| Compound | Symmetry | Case | Method | Remark | Result | experiment |
|---|---|---|---|---|---|---|
| KBrF | I4/mmm | - | AM05 | - | atomic volume 25 Å3/atom | - |
| PbTe | P63/mmc | uniaxial strain ∥ [11-20]: +1.6% | GAM | - | lowest optical-branch frequency at the BZ center (negative for an imaginary mode) -55.91 cm⁻¹ | - |
| NiAs-type CrTe | P63/mmc | - | r2SCAN meta-GGA | - | atomic volume 24 Å3/atom | volume 21.31 Å³/atom (diffraction) |
| ZnCdH2O2F2 | Pm | - | r²SCAN+D3(BJ)-ATM | - | calculated bandgap energy 2.8 eV | - |
| Sr3InO | Pm-3m | - | SevenNet-0 (machine-learned potential) | - | atomic volume 28 Å3/atom | - |
| ScBi2O4Br | P4/mmm | - | LAK | - | hole effective mass (harmonic mean over directions) 0.844 mₑ | - |
| trigonal Se | - | - | r²SCAN+D3(BJ) | doubtful: two programs disagree under rev-vdW-DF2 | atomic volume 27 Å3/atom | volume 27.26 Å³/atom (diffraction) |
| scheelite LuVO4 | - | under +3% shear between [100] and [001] | DFT (PBEsol) | - | static dielectric constant κ 17 | - |
| InGaPSb | Pmm2 | - | HSE12 | - | calculated min. direct gap 0.569 eV | - |
| TiO2 | P21/c | - | HSE06 hybrid DFT | - | crystal density 1.848 g/cm³; avg. NN distance rNN 1.799 Å; cell parameter a 10.18 Å; lattice parameter b 5.877 Å; c 11.75 Å; lattice angle β of the conventional cell 125.3 ° | TiO2 (rutile, P42/mnm): density 4.24 g/cm³ (specific gravity) |
| LaScNi2Ga2 | C2/m | - | N12 | - | DOS near EF (about ±0.4 eV) 0.798 states/eV per atom | - |
| PtSiS | Pca21 | - | SevenNet-0+D3(BJ) (machine-learned potential) | - | G_Hill 34.51 GPa; Young's modulus (Voigt–Reuss–Hill average) 96.87 GPa; polycrystalline Poisson's ratio ν (Hill average) 0.403; longitudinal wave velocity of the polycrystalline aggregate 4.912 km/s; aggregate shear-wave velocity VS 1.976 km/s; θD^el 264.5 K | - |